First-principles data

| compound | system | theory | remark | highest Γ-point phonon frequency [cm-1] | measured |
|---|---|---|---|---|---|
| C | sheet, +2% uniaxial strain in its plane, at right angles to a shortest lattice vector | revPBE | doubtful: the k-mesh, or the interpolation on it, may be too coarse; without LO-TO splitting | 1521 | - |
| rock salt lithium hydride | +3% strain along [110], no Poisson relaxation | DFT-LDA | without LO-TO splitting | 691 | unstrained LiH (Fm-3m): highest zone-centre phonon 592.4 cm⁻¹ |